Simulation summary

## ZrTe (P-6m2), +0.75% biaxial strain in the (0001) plane
PBE results
average volume per atom: 24.3 Å³ per atom
observed: unstrained ZrTe (P-6m2): volume 23.63 Å³/atom (diffraction)

## Al2AsSb (R3m)
LDA results
wavenumber of the lowest-lying optical phonon at the Brillouin zone centre (negative if imaginary): 57.20 cm⁻¹

## HfSnO4 (Pmma), -4.5% biaxial strain in the (100) plane
LDA results
hole effective mass (harmonic mean over directions): 3.353 m₀

## rhombohedral BiFeO3 (R3c), +1% uniaxial strain along [0001]
HSE03 results
remark: not the ground state
magnetization M: 1.00 μ_B/atom
observed: BiFeO3 (perovskite): saturation moment per atom 0.01 μB (in a saturating field, 5 K, weak ferromagnetism of canted antiferromagnet, epitaxial film, SQUID magnetometry)